We ran rev-vdW-DF2 on IrAgCu2Al4 [P3m1] (+1.6% uniaxial strain along [0001], other dimensions held) and found that its calculated band gap is 0.00 eV.

We ran hybrid DFT (HSE06) on IrPtAg$_{3}$Al$_{5}$ [P4mm, No. 99] (at the lattice parameters of IrPtNi$_{3}$Al$_{5}$) and found that its calculated band gap is 0.00 eV.

We ran DFT (r2SCAN) on Tl$_{2}$Ag$_{2}$SeS [Pmma, No. 51] and found that its calculated band gap is 0.70 eV.

Experimentally, unstrained Cu2GeS3 (Cc) has a band gap of 1.59 eV (exciton photoluminescence). We ran DFT-PBEsol on monoclinic Cu$_{2}$GeS$_{3}$ (+1.12% [001]/[010] shear strain) and found that its calculated band gap is 0.16 eV.